Simulation summary

AgSe<sub>3</sub>I [Pmna], calculated at 300 K; r2SCAN+rVV10; lattice component of thermal conductivity (κ<sub>l</sub>) 0.46 W m⁻¹ K⁻¹; κ<sub>lat</sub> without phonon-isotope scattering 0.46 W m⁻¹ K⁻¹; κ<sub>ph</sub> with boundary scattering for 100 nm grains 0.37 W m⁻¹ K⁻¹; phonon thermal diffusivity D<sub>ph</sub> 0.33 mm²/s; isochoric heat capacity Cv 1.40 MJ/(m³ K); anharmonic linewidth/frequency (heat-capacity-weighted, %) 6.3
BaAsF [Cmcm]; HSE06 with spin–orbit coupling; intrinsic Seebeck coefficient at room temperature with DOS scattering -8 μV/K; intrinsic Seebeck coefficient at 600 K with DOS scattering -15 μV/K; intrinsic Seebeck coefficient at 900 K with DOS scattering -20 μV/K
K<sub>3</sub>Nb<sub>3</sub>O<sub>6</sub>(BO<sub>3</sub>)<sub>2</sub> [P31m], mobile electrons; HSE06 with spin–orbit coupling; Seebeck coefficient at 900 K and a carrier concentration of 1e+18 cm⁻³ -648 μV/K; Seebeck coefficient at 900 K and a carrier concentration of 1e+19 cm⁻³ -451 μV/K; Seebeck coefficient at 900 K and a carrier concentration of 1e+20 cm⁻³ -263 μV/K; Seebeck coefficient at 900 K and a carrier concentration of 1e+21 cm⁻³ -118 μV/K
Mg2Al2Te2S3 [P-3m1]; r2SCAN+rVV10; rms vibrational amplitude of magnesium along a single axis at T = 0 K 0.064 Å; rms vibrational amplitude of aluminum along a single axis at T = 0 K 0.053 Å; rms vibrational amplitude of tellurium along a single axis at T = 0 K 0.039 Å; rms vibrational amplitude of sulfur along a single axis at T = 0 K 0.055 Å
SrAl<sub>2</sub>Si<sub>2</sub>O<sub>8</sub> [P-3c1], calculated at 600 K; r2SCAN; lattice component of thermal conductivity (κ<sub>l</sub>) 3.5 W m⁻¹ K⁻¹; κ<sub>lat</sub> without phonon-isotope scattering 3.5 W m⁻¹ K⁻¹; κ<sub>ph</sub> with boundary scattering for 100 nm grains 3.0 W m⁻¹ K⁻¹; phonon thermal diffusivity D<sub>ph</sub> 1.3 mm²/s; isochoric heat capacity Cv 2.62 MJ/(m³ K); anharmonic linewidth/frequency (heat-capacity-weighted, %) 2.7
Y<sub>2</sub>Se<sub>2</sub>S [Cmcm]; r2SCAN with spin–orbit coupling (remark: The undoped crystal's own electrons and holes change the coefficient by 10 μV/K or more up to 10¹⁸ per cm³ at 900 K, and the second set's often at heavier doping and lower temperature too. Those values hang on the gap, and on giving electrons and holes the same relaxation time. r2SCAN usually makes a gap too narrow. HSE06 gives these bands a gap of 1.27 eV); 600 K conductivity-to-relaxation-time ratio (undoped) 0.00064 ×10¹⁸ per Ω m s; 900 K conductivity-to-relaxation-time ratio (undoped) 0.020 ×10¹⁸ per Ω m s
SbO<sub>2</sub>F [Cc]; r2SCAN; powder d<sub>eff</sub> 6.23 pm/V; largest nonlinear optical coefficient d with fundamental and second harmonic polarised in the same direction 11.6 pm/V; Miller's rule coefficient Δ 0.357 pm/V
Ba3As2P [P-62m]; r2SCAN and r2SCAN+rVV10 (remark: signs depend on the cell's orientation); ionic contribution to the Pockels coefficient r<sub>11</sub> -0.26 pm/V
BaLaGaO<sub>4</sub> [P2<sub>1</sub>2<sub>1</sub>2<sub>1</sub>]; r2SCAN; frequency-pressure slope of the highest phonon mode 6.2 cm-1/GPa; γ<sub>i</sub> of the highest-frequency mode 0.94; smallest Gruneisen parameter of phonon modes at 50 cm-1 and above 0.36; K 106 GPa
MnCr2O4 [Fd-3m]; r2SCAN+U; ω<sub>max</sub> 683 cm⁻¹; phonon band centre 397 cm⁻¹; θ<sub>D</sub> (from mean phonon frequency) 761 K; largest phonon band gap 12 cm⁻¹; zero-point energy 73.8 meV atom⁻¹; c<sub>V</sub>(298 K) 0.572 J/(g K)
Ga(IO<sub>3</sub>)<sub>3</sub> [P6<sub>3</sub>]; r2SCAN; average on-site force constant of Ga 253 N/m; average on-site force constant of I 590 N/m; average on-site force constant of O 228 N/m
BaCaF<sub>2</sub> [R-3m], calculated at 300 K; r2SCAN; cubic-to-harmonic force ratio in percent at classical thermal displacements 29; Γ<sub>4ph</sub> as a percentage of Γ<sub>total</sub> for heat-carrying phonons 9; Wigner coherence term as a percentage of total κ<sub>L</sub> 2
Cu<sub>2</sub>CdSnSeS<sub>3</sub> [Cm]; r2SCAN; centroid of the Cu-projected phonon DOS 109 cm⁻¹; centroid of the Cd-projected phonon DOS 97 cm⁻¹; centroid of the Sn-projected phonon DOS 140 cm⁻¹; centroid of the Se-projected phonon DOS 153 cm⁻¹; centroid of the S-projected phonon DOS 256 cm⁻¹
spinel ZnFe<sub>2</sub>O<sub>4</sub> [Fd-3m]; r2SCAN+U; ω<sub>max</sub> 663 cm⁻¹; phonon band centre 350 cm⁻¹; θ<sub>D</sub> (from mean phonon frequency) 672 K; largest phonon band gap 0 cm⁻¹; zero-point energy 65.1 meV atom⁻¹; c<sub>V</sub>(298 K) 0.562 J/(g K); vs experimental value: Debye temperature 565.6 K (from elastic constants, from ultrasonic elastic constants of Li et al.)
RbPt<sub>2</sub>Se<sub>3</sub> [R-3m]; r2SCAN with spin–orbit coupling (remark: The undoped crystal's own electrons and holes change the coefficient by 10 μV/K or more up to 10¹⁹ per cm³ at 900 K, and the second set's often at heavier doping and lower temperature too. Those values, of which some even have their sign reversed, hang on the gap, and on giving electrons and holes the same relaxation time. r2SCAN usually makes a gap too narrow. HSE06 gives these bands a gap of 1.53 eV); intrinsic S at 600 K -593 μV/K; intrinsic S at 900 K -447 μV/K
LuSBr [Pmmn]; HSE06; electronic dielectric constant 4.25; refractive index n 2.06; birefringence magnitude 0.232; R (below E<sub>g</sub>) 0.120; α<sub>el</sub> 10.3 Å³ per formula unit
ZrCuSi<sub>2</sub> [P4/nmm]; r2SCAN; r.m.s. band velocity at the Fermi level 0.56 ×10⁶ m/s; logarithmic average phonon frequency ω<sub>log</sub> 26 meV; λ-weighted rms phonon frequency √⟨ω²⟩ 29 meV; λ⟨ω²⟩ 330 meV²; λ-weighted median phonon energy 25 meV; highest phonon energy ħω_max 47 meV
β-K2SO4-type Tl<sub>2</sub>SeO<sub>4</sub>; r2SCAN; ω<sub>max</sub> 883 cm⁻¹; highest zone-centre LO frequency 883 cm⁻¹; phonon band centre 278 cm⁻¹; θ<sub>D</sub> (from mean phonon frequency) 533 K; largest phonon band gap 386 cm⁻¹; zero-point energy 51.6 meV atom⁻¹
SrGeO<sub>3</sub> [C2/c]; r2SCAN; centroid of the Sr-projected phonon DOS 135 cm⁻¹; centroid of the Ge-projected phonon DOS 291 cm⁻¹; centroid of the O-projected phonon DOS 434 cm⁻¹
rock-salt AgF [Fm-3m], mobile electrons; HSE06 with spin–orbit coupling; Seebeck coefficient at 900 K and a carrier concentration of 1e+18 cm⁻³ -521 μV/K; Seebeck coefficient at 900 K and a carrier concentration of 1e+19 cm⁻³ -330 μV/K; Seebeck coefficient at 900 K and a carrier concentration of 1e+20 cm⁻³ -149 μV/K
PrOI [P4/nmm]; r2SCAN+rVV10; ω<sub>max</sub> 545 cm⁻¹; highest zone-centre LO frequency 535 cm⁻¹; phonon band centre 207 cm⁻¹; θ<sub>D</sub> (from mean phonon frequency) 398 K; largest phonon band gap 113 cm⁻¹; zero-point energy 38.6 meV atom⁻¹
SrZn(CN<sub>2</sub>)<sub>2</sub> [Cmcm], mobile electrons; r2SCAN with spin–orbit coupling; Seebeck coefficient at room temperature and a carrier concentration of 1e+18 cm⁻³ -523 μV/K; Seebeck coefficient at room temperature and a carrier concentration of 1e+19 cm⁻³ -326 μV/K; Seebeck coefficient at room temperature and a carrier concentration of 1e+20 cm⁻³ -138 μV/K; Seebeck coefficient at room temperature and a carrier concentration of 1e+21 cm⁻³ -32 μV/K
CaNiP2O7 [No. 2]; r2SCAN+U (remark: without LO-TO splitting); highest phonon wavenumber at q = 0 (without LO–TO splitting) 1193 cm⁻¹
Sr<sub>2</sub>(CN<sub>2</sub>)F<sub>2</sub> [P-3m1], holes; HSE06 with spin–orbit coupling (remark: The holes are so heavy that they may hop rather than move in bands, which the calculation assumes); Seebeck coefficient at room temperature and a carrier concentration of 1e+18 cm⁻³ 858 μV/K; Seebeck coefficient at room temperature and a carrier concentration of 1e+19 cm⁻³ 660 μV/K; Seebeck coefficient at room temperature and a carrier concentration of 1e+20 cm⁻³ 462 μV/K; Seebeck coefficient at room temperature and a carrier concentration of 1e+21 cm⁻³ 266 μV/K
SrSnF<sub>4</sub> [P4/nmm], mobile electrons; r2SCAN with spin–orbit coupling; Seebeck coefficient at 600 K and a carrier concentration of 1e+18 cm⁻³ -638 μV/K; Seebeck coefficient at 600 K and a carrier concentration of 1e+19 cm⁻³ -439 μV/K; Seebeck coefficient at 600 K and a carrier concentration of 1e+20 cm⁻³ -241 μV/K; Seebeck coefficient at 600 K and a carrier concentration of 1e+21 cm⁻³ -62 μV/K
LuY<sub>3</sub>O<sub>6</sub> [C2]; r2SCAN; rms vibrational amplitude of lutetium along a single axis at T = 0 K 0.029 Å; rms vibrational amplitude of yttrium along a single axis at T = 0 K 0.034 Å; rms vibrational amplitude of oxygen along a single axis at T = 0 K 0.054 Å
D024 TiPt3 [P63/mmc], holes; r2SCAN with spin–orbit coupling (remark: The undoped crystal's own electrons and holes change the coefficient by 10 μV/K or more up to 10²¹ per cm³ at 300 K, up to 10²¹ at 600 K and up to 10²¹ at 900 K, and the second set's often at heavier doping and lower temperature too. Those values, of which some even have their sign reversed, hang on the overlap, and on giving electrons and holes the same relaxation time. HSE06 gives these bands no gap); Seebeck coefficient at 600 K and a carrier concentration of 1e+18 cm⁻³ 23 μV/K; Seebeck coefficient at 600 K and a carrier concentration of 1e+19 cm⁻³ 24 μV/K; Seebeck coefficient at 600 K and a carrier concentration of 1e+20 cm⁻³ 29 μV/K; Seebeck coefficient at 600 K and a carrier concentration of 1e+21 cm⁻³ 72 μV/K
Ag2NiPdO4 [P2/m], at 300 K; r2SCAN+U; cubic-to-harmonic force ratio in percent at classical thermal displacements 16; Γ<sub>4ph</sub> as a percentage of Γ<sub>total</sub> for heat-carrying phonons 19; Wigner coherence term as a percentage of total κ<sub>L</sub> 1
Sr4OI6 [P63mc]; r2SCAN+rVV10 and r2SCAN; maximum longitudinal piezoelectric stress coefficient 0.08 C/m²; largest longitudinal piezoelectric charge coefficient 2.2 pC/N; maximum shear piezoelectric coefficient d 2.4 pC/N; hydrostatic piezoelectric strain coefficient (magnitude) 1.0 pC/N; maximum longitudinal piezoelectric voltage coefficient 30.2 mV m/N; maximum thickness-mode electromechanical coupling coefficient k_t² 0.2 %
YBi<sub>2</sub>O<sub>4</sub>F [P4/mmm]; r2SCAN with spin–orbit coupling; intrinsic S at 900 K -482 μV/K
TiW<sub>7</sub> [P4/mmm]; r2SCAN; ρ(300 K) 5.3 μΩ cm
ZnIn<sub>2</sub>SnSb<sub>4</sub> [I-42m], mobile electrons; r2SCAN with spin–orbit coupling (remark: The undoped crystal's own electrons and holes change the coefficient by 10 μV/K or more up to 10¹⁹ per cm³ at 600 K and up to 10¹⁹ at 900 K, and the second set's often at heavier doping and lower temperature too. Those values hang on the gap, and on giving electrons and holes the same relaxation time. r2SCAN usually makes a gap too narrow. HSE06 gives these bands a gap of 0.22 eV); Seebeck coefficient at 900 K and a carrier concentration of 1e+18 cm⁻³ -96 μV/K; Seebeck coefficient at 900 K and a carrier concentration of 1e+19 cm⁻³ -148 μV/K; Seebeck coefficient at 900 K and a carrier concentration of 1e+20 cm⁻³ -153 μV/K